Calculated properties

With r2SCAN+rVV10, we obtain for In2Zn3Te6 (R3, rhombohedral) a formation energy of -0.48 eV per atom.

Calculations on TlPO3 (P21/c) with r2SCAN yield a formation energy of -1.99 eV per atom.

With r2SCAN+U, we obtain for Al4Mn2Si5O18 (Cccm, orthorhombic) a formation energy of -3.08 eV per atom.

Calculations on Sr3Ni2O5 (Immm) with r2SCAN+U yield a formation energy of -2.23 eV per atom.

Calculations on NaCl-type CeN with r2SCAN yield a formation energy of -1.70 eV per atom. Experiment gives CeN (Fm-3m) a formation enthalpy of -340.2 kJ/mol (oxide-melt drop solution calorimetry).

With r2SCAN+rVV10, we obtain for In2Cs3I7 (I4/mmm, tetragonal) a formation energy of -1.20 eV per atom.

Calculations on TiNb3N4 (Pm-3m) with r2SCAN yield a formation energy of -1.31 eV per atom.

With r2SCAN, we obtain for Sc4Cu3Ba3O12 (I4/mcm, tetragonal) a formation energy of -2.79 eV per atom.

Calculations on RhTb7Br12 (R-3, rhombohedral) with r2SCAN+rVV10 yield a formation energy of -1.85 eV per atom.

With r2SCAN, we obtain for La3OsO7 (Cmcm) a formation energy of -2.99 eV per atom.

Calculations on beta-B2O3 (Cmc2_1, orthorhombic) with r2SCAN yield a formation energy of -2.53 eV per atom. Measurements on B2O3 (hexagonal, P3121) find a formation enthalpy of -1272.8 kJ/mol (298 K).

With r2SCAN, we obtain for CrP2O8 (C2/c, monoclinic) a formation energy of -1.92 eV per atom.

With r2SCAN+U, we obtain for CrMn3La3SrO12 (R3, rhombohedral) a formation energy of -2.95 eV per atom.

Calculations on wadsleyite (Mg2SiO4) (Imma, orthorhombic) with r2SCAN yield a formation energy of -3.04 eV per atom. In experiments on Mg2SiO4 (Imma), the formation enthalpy is -2142 kJ/mol (β, 298 K, assessed from calorimetry and phase equilibria).

With r2SCAN, we obtain for Mg2GeSiN4 (Pmn2_1, orthorhombic) a formation energy of -1.00 eV per atom.

With r2SCAN, we obtain for SrSe2O5 (P-1) a formation energy of -1.58 eV per atom.